r2SCAN+U gives KFeAsF6 (C2) an energy above the convex hull of 119 meV per atom and a density of 3.18 g/cm^3.
r2SCAN+rVV10 predicts that Tl3SbS3 (R3m) has an electron effective mass in the ab plane of 0.55 m_0 and an electron effective mass along c of 0.44 m_0. Experiment gives it an electron mass of 0.12 m_e (10 K, from exciton line shapes in wavelength-modulated reflection).
r2SCAN gives La2PdAgAs2O2 (P-4m2) an imaginary part of the interband dielectric function at 0.5 eV of 15, an imaginary part of the interband dielectric function at 0.75 eV of 12, an imaginary part of the interband dielectric function at 1 eV of 2.4, an imaginary part of the interband dielectric function at 1.25 eV of 1.7, an imaginary part of the interband dielectric function at 1.5 eV of 1.4 and an imaginary part of the interband dielectric function at 2 eV of 1.3.
r2SCAN gives ZnMnCrS4 (Imma) a zinc electric field gradient (V_zz) of 0.65 ×10²¹ V/m², an EFG asymmetry parameter η at the Zn site of 0.45, an unsigned quadrupole coupling constant (QCC) of Zn of 1.93 MHz, a position of the highest-frequency peak in the zinc NQR spectrum of 0.557 MHz, a manganese electric field gradient (V_zz) of -0.54 ×10²¹ V/m² and an EFG asymmetry parameter η at the Mn site of 0.56.
r2SCAN predicts that Mn3Rh2Se8 (C2/m) has a conduction-band effective mass along b of 0.54 m_0, an electron effective mass along c of 0.56 m_0 and an electron effective mass m* parallel to the reciprocal axis a* of 1.4 m_0.
r2SCAN+rVV10 gives Rb4N2Cl3 (C2/c) an effective hole mass along the crystallographic c axis of 19 m_0, a hole effective mass along [010] of 35 m_0 and a m_h* normal to the bc plane of 49 m_0.
r2SCAN gives K3Ir(CN)6 (Pbcn) an electron density-of-states effective mass of 4.1 m_0, a N_C (300 K) of 2.1e+20 cm^-3, an energy offset of the second conduction band from the first of 0.00 eV, an effective hole mass of 8.5 m_0, a hole DOS effective mass of 9.8 m_0 and an effective DOS N_v (T = 300 K) of 7.7e+20 cm^-3.
r2SCAN gives Y2Pd4AlSn (P-3m1) a worst-axis resistivity scaling figure of merit ρ_0 × λ of 20.4 ×10⁻¹⁶ Ω m².
r2SCAN gives La3Ir2Si2 (Cmcm) a silicon electric field gradient (V_zz) of -2.76 ×10²¹ V/m² and an EFG asymmetry parameter η at the Si site of 0.24.
r2SCAN predicts that ZnMn2Se4 (Fd-3m) has a logarithmic volume derivative of the magnetic moment of 0.49 and a bulk modulus of 68.6 GPa.
r2SCAN gives NaRa2PuO6 (Fm-3m) an energy above the convex hull of 0.0 meV per atom, an atomisation energy per atom of 5.17 eV atom⁻¹, a density of 8.35 g/cm^3 and a heat of formation with spin-orbit effects included of -2.811 eV atom⁻¹.
r2SCAN predicts that FeIr2Pt (C2/m) has a d_NN(Fe–Ir) of 2.63 Å and a d_NN(Ir–Pt) of 2.69 Å.